Computed values

- Mn2Ca3O8 (space group R-3m, rhombohedral): r2SCAN+U and HSE06 (remark: has imaginary modes) electronic permittivity 3.89, refractive index 1.97, birefringence 0.016, reflectance below the gap 0.107, electronic polarisability 18.8 Å³ per formula unit, highest polar longitudinal frequency 979 cm-1
- Y3WO9B (space group P6_3, hexagonal): r²SCAN electronic permittivity 4.09, ionic permittivity 11.1, refractive index 2.02, birefringence 0.027, reflectance below the gap 0.114, electronic polarisability 20.1 Å³ per formula unit
- La3(TeO6)(BO3) (space group P63): r²SCAN electronic permittivity 3.80, ionic permittivity 9.88, refractive index 1.95, birefringence 0.011, reflectance below the gap 0.103, electronic polarisability 22.6 Å³ per formula unit
- Rb2BiWO8P (space group Ibca, orthorhombic): HSE electronic permittivity 2.92, refractive index 1.71, birefringence 0.058, reflectance below the gap 0.068, electronic polarisability 21.3 Å³ per formula unit
- low-temperature 4H-strontium manganese trioxide: r2SCAN+U and HSE06 (remark: has imaginary modes) electronic permittivity 5.32, refractive index 2.31, birefringence 0.304, reflectance below the gap 0.156, electronic polarisability 8.23 Å³ per formula unit, highest polar longitudinal frequency 819 cm-1; vs experiment: SrMnO3 (cubic perovskite, Pm-3m): electronic permittivity 7.6 (ceramic, 300 K, infrared reflectivity above the phonon frequencies)
- Ca3Bi2 (tricalcium dibismuthide) (space group P-3m1, trigonal): r2SCAN and r2SCAN+rVV10 electronic permittivity 9.02, ionic permittivity 6.53, refractive index 3.00, birefringence 0.181, reflectance below the gap 0.250, electronic polarisability 30.4 Å³ per formula unit
- FeTiP2O8 (space group P2_1/m, monoclinic): r2SCAN+U and HSE06 electronic permittivity 3.39, ionic permittivity 6.13, refractive index 1.84, birefringence 0.012, reflectance below the gap 0.088, electronic polarisability 15.1 Å³ per formula unit
- LaScGeO5 (space group C2/c): r²SCAN electronic permittivity 3.86, ionic permittivity 17.5, refractive index 1.96, birefringence 0.103, reflectance below the gap 0.106, electronic polarisability 12.6 Å³ per formula unit
- LaScGe2O7 (space group C2): r²SCAN electronic permittivity 3.57, ionic permittivity 8.86, refractive index 1.89, birefringence 0.072, reflectance below the gap 0.095, electronic polarisability 16.6 Å³ per formula unit
- VMnO3 (space group P-1, triclinic): HSE electronic permittivity 5.80, refractive index 2.41, birefringence 0.368, reflectance below the gap 0.171, electronic polarisability 7.79 Å³ per formula unit
- O3-RhNaO2 (space group R-3m, rhombohedral): r²SCAN electronic permittivity 5.84, ionic permittivity 3.53, refractive index 2.42, birefringence 0.799, reflectance below the gap 0.172, electronic polarisability 6.33 Å³ per formula unit
- MnO5Se (space group C2/c, monoclinic): HSE electronic permittivity 5.43, refractive index 2.33, birefringence 0.659, reflectance below the gap 0.160, electronic polarisability 12.0 Å³ per formula unit
- In3SbS6 (space group P2_1/m, monoclinic): r2SCAN and r2SCAN+rVV10 (remark: has imaginary modes) electronic permittivity 8.41, refractive index 2.90, birefringence 0.473, reflectance below the gap 0.237, electronic polarisability 39.0 Å³ per formula unit, highest polar longitudinal frequency 361 cm-1
- RuNi2AgO6 (space group R3, rhombohedral): HSE electronic permittivity 17.7, refractive index 4.21, birefringence 0.037, reflectance below the gap 0.380, electronic polarisability 21.6 Å³ per formula unit
- CaPtGeO6 (space group P-31c): PBEsol+U electronic permittivity 22.8, ionic permittivity 6.15, refractive index 4.77, birefringence 1.839, reflectance below the gap 0.427, electronic polarisability 23.4 Å³ per formula unit
- AlBa2SbO6 (space group Fm-3m, cubic): HSE electronic permittivity 3.95, refractive index 1.99, birefringence 0.000, reflectance below the gap 0.109, electronic polarisability 15.0 Å³ per formula unit